DFT results

At the r2SCAN meta-GGA level, RhCu7 (No. 225) shows a L* value of 87, a colour parameter a* of -2, a CIELAB yellow-blue coordinate b* of 5 and a C*ab of 5.
At the r²SCAN+rVV10 level, Ba6TeSe3S2 (No. 12) shows a mean Bader effective charge QB of Ba of 1.44 e, a mean Bader effective charge QB of Te of -1.37 e, a mean Bader effective charge QB of Se of -1.44 e and a mean Bader effective charge QB of S of -1.48 e.
At the r²SCAN+rVV10 level, C17H15N2O3P (P-1) shows an atomic volume of 10 Å³/atom.
According to r2SCAN meta-GGA, CaLaY2Ru (No. 123) has an ε1 at 633 nm of -3.6 and an absorptive part ε2 of the complex permittivity for 633 nm light of 14.
According to r²SCAN+rVV10, C20H22Cl2CuN2O2 (P-1) has a number of electrons in occupied 2p states per N atom of 3.5, an occupied N 2p band center relative to the valence band maximum of -5.01 eV, a number of electrons in occupied 1s states per H atom of 0.7, an occupied H 1s band center relative to the valence band maximum of -5.78 eV, a number of electrons in occupied 3d states per Cu atom of 9.3 and an occupied Cu 3d band center relative to the valence band maximum of -2.53 eV.
According to r2SCAN meta-GGA, RbLiOsO4 (I-4) has an electron DOS mass mde of 8.8 m₀, an electron effective density of states (Nc) at 300 K of 6.5e+20 cm^-3, a gap to the next-higher conduction band of 0.42 eV, a mh* of 25 m₀, a mh* (DOS) of 26 m₀ and an effective valence band density of states (300 K) of 3.3e+21 cm^-3.
According to r²SCAN+rVV10, CeSe2Br2 (No. 2) has a number of electrons in occupied 5d states per Ce atom of 2.1, a number of electrons in occupied 4f states per Ce atom of 1.0, an occupied Ce 4f band center relative to the valence band maximum of -0.92 eV, a number of electrons in occupied 4p states per Se atom of 4.1, an occupied Se 4p band center relative to the valence band maximum of -2.31 eV and a number of electrons in occupied 4p states per Br atom of 5.3.
According to r2SCAN meta-GGA, Pd4Pt3Zn2 (C2/m) has a ΔEf of -0.3 eV atom⁻¹.
At the HSE06 hybrid DFT level, CH7F5N4Zr (No. 62) shows a calculated band gap of 6.1 eV.
At the r²SCAN+rVV10 level, Ba3GdLuS6 (No. 167) shows an absolute difference between majority- and minority-spin VBM energies of 0.05 eV and an energy of the other spin channel's band edge above the conduction band minimum of 0.24 eV.
According to r2SCAN meta-GGA, KTbO2 (R-3m) has a mean Bader effective charge QB of K of 0.81 e, a mean Bader effective charge QB of Tb of 2.11 e and a mean Bader effective charge QB of O of -1.46 e.
When Au(NO2)(NO3)4 (P21/c) is measured, the volume is 13.02 Å³/atom (293 K, diffraction). At the r²SCAN+rVV10 level, Au(NO2)(NO3)4 (nitryl tetranitratoaurate) (No. 14) shows an atomic volume of 12 Å³/atom.
According to r²SCAN+U, CsHgNiF6 (Imma) has a minimum nickel–fluorine bond distance d_min of 1.82 Å, a minimum mercury–fluorine bond distance d_min of 2.17 Å and a minimum cesium–fluorine bond distance d_min of 2.95 Å.
At the r²SCAN shifted to the HSE06 gap level, Sr2YMnS5 (No. 36) shows a refractive index for 589 nm light polarised parallel to the a-axis of 2.00, a RI at 589 nm (along b) of 2.55 and a refractive index n in the crystallographic c direction at λ = 589 nm of 2.26.
According to r²SCAN+U shifted to the HSE06 gap, BaZnMnF6 (No. 149) has a refractive index n (λ → ∞) of 1.47, a clamped-ion dielectric permittivity ε(∞) of 2.16, a refractive index at a wavelength of 589 nm of 1.48, a birefringence in the long-wavelength limit of 0.002, a birefringence value (Δn) at λ = 589 nm of 0.002 and an Abbe number of 80.
According to r2SCAN meta-GGA, Sr2Mg2Pd (No. 15) has a single-crystal elastic constant C46 of 2.5 GPa.
At the r2SCAN meta-GGA level, FeCo2Ir (No. 123) shows an unscreened Drude plasma frequency ħω_p of 6.45 eV, a minimum unscreened plasma energy over polarizations of 6.40 eV, a lowest plasmon energy ħω_pl of 20.54 eV, a quasi-static Q_LSPR (−ε1/ε2) at 633 nm of 0.33, a solar absorptance at zero transmittance of 33 % and a light transmittance τv of a 10 nm layer of 16 %.
According to r2SCAN meta-GGA, Bi2W2O9 (No. 60) has a single-crystal elastic constant C11 of 140 GPa, a single-crystal elastic constant C12 of 56.5 GPa, a single-crystal elastic constant C13 of 26.1 GPa, a single-crystal elastic constant C22 of 151 GPa, a single-crystal elastic constant C23 of 18.5 GPa and a single-crystal elastic constant C33 of 130 GPa.
According to r2SCAN meta-GGA, Gd3Ni2 (No. 12) has a Ni–Ni nearest-neighbor distance of 2.58 Å and a minimum gadolinium–nickel bond distance d_min of 2.77 Å.
At the r²SCAN+rVV10 level, BaSr2SnSe4 (No. 74) shows an atomic volume of 31 Å³/atom.
According to r²SCAN+U, Gd5Mo2O12 (No. 1) has a single-crystal elastic constant C11 of 203 GPa, a single-crystal elastic constant C12 of 91.3 GPa, a single-crystal elastic constant C13 of 115 GPa, a single-crystal elastic constant C22 of 278 GPa, a single-crystal elastic constant C23 of 123 GPa and a single-crystal elastic constant C33 of 257 GPa.
At the r2SCAN meta-GGA level, ScZrAu2Ga2 (No. 187) shows a density of states at the Fermi energy including spin-orbit interaction of 0.60 per eV per atom.
At the r²SCAN+rVV10 level, MnGeAsO (No. 129) shows a main component Vzz of the EFG tensor at Mn of 1.16 ×10²¹ V/m², a Mn quadrupolar asymmetry parameter ηQ of 0.00, a Mn quadrupolar coupling constant CQ (absolute value) of 9.25 MHz, a highest NQR transition frequency for Mn of 2.78 MHz, a main component Vzz of the EFG tensor at Ge of -9.36 ×10²¹ V/m² and a Ge quadrupolar asymmetry parameter ηQ of 0.00.
According to r2SCAN meta-GGA, SrGa4S7 (No. 31) has a main component Vzz of the EFG tensor at Sr of -2.77 ×10²¹ V/m², a Sr quadrupolar asymmetry parameter ηQ of 0.18, a Sr quadrupolar coupling constant CQ (absolute value) of 20.4 MHz and a highest NQR transition frequency for Sr of 3.39 MHz.